{"compound": "Ba3SiO5", "space_group": "P-43m", "lab value": "Ba3SiO5 (I4/mcm): volume 16.62 Å³/atom (diffraction)", "method": "r2SCAN meta-GGA", "volume per atom [Å³ per atom]": 18.4}
{"compound": "Na2RbTeH", "space_group": "P4/mmm", "method": "DFT (PBEsol)", "CBM effective mass [m₀]": 0.41}
{"compound": "BeCuAlSe3", "space_group": "Cm", "method": "r2SCAN meta-GGA", "Debye temperature from elastic constants [K]": 346.1}
{"compound": "Ru3Nb2Sc", "space_group": "P4/mmm", "system": "keeping the YNb2Ru3 lattice", "method": "rev-vdW-DF2", "electronic density of states near the Fermi level (within about 0.2 eV) [states/eV per atom]": 0.868}
{"compound": "SnIn3AlO8", "space_group": "Cm", "method": "DFT (PBEsol)", "remark": "doubtful", "hole effective mass (harmonic mean over directions) [m₀]": 2.087}
{"compound": "GaInS2Se", "space_group": "Cmc21", "system": "under uniaxial strain of -2.25% in the [010] direction, other dimensions fixed", "method": "r2SCAN+rVV10", "strain-induced change in total energy [meV/atom]": 1.639, "uniaxial normal stress (compression negative) [GPa]": -1.070}
{"compound": "tetradymite Bi2Te2S", "system": "under uniaxial strain of -3% in the [11-20] direction, other dimensions fixed", "lab value": "unstrained Bi2Te2S (R-3m): band gap 0.22 eV (polycrystal, from the Seebeck coefficient against temperature)", "method": "rVV10", "calculated E_gap [eV]": 0.16}
{"compound": "TlCsTe", "space_group": "P3m1", "method": "SevenNet-0 (machine-learned potential)", "remark": "doubtful: it relaxed to a cell whose proportions differ from the given one's by over 8%", "formation energy from the elements [eV atom⁻¹]": -0.71}
{"compound": "IrTa7", "space_group": "Pm-3", "method": "DFT (PBEsol)", "volume per atom [Å³ per atom]": 17.3}
{"compound": "ordered MgSe0.5Te0.5", "space_group": "P4/mmm", "method": "r2SCAN meta-GGA", "CBM effective mass [m₀]": 0.26}
{"compound": "ordered In0.25Ga0.25Al0.5N", "space_group": "I-42m", "system": "+2.4% biaxial strain in (001), no Poisson relaxation", "method": "GW (G0W0@r2SCAN)", "calculated lowest direct band-gap energy E_dir [eV]": 2.991}
{"compound": "B1 InAs", "system": "+1% isotropic strain within the (001) plane", "lab value": "unstrained InAs (zincblende, F-43m): highest zone-centre phonon 217.4 cm⁻¹ (300 K, polarized micro-Raman)", "method": "r2SCAN meta-GGA", "remark": "without LO-TO splitting", "highest optical phonon frequency at Γ [cm-1]": 124}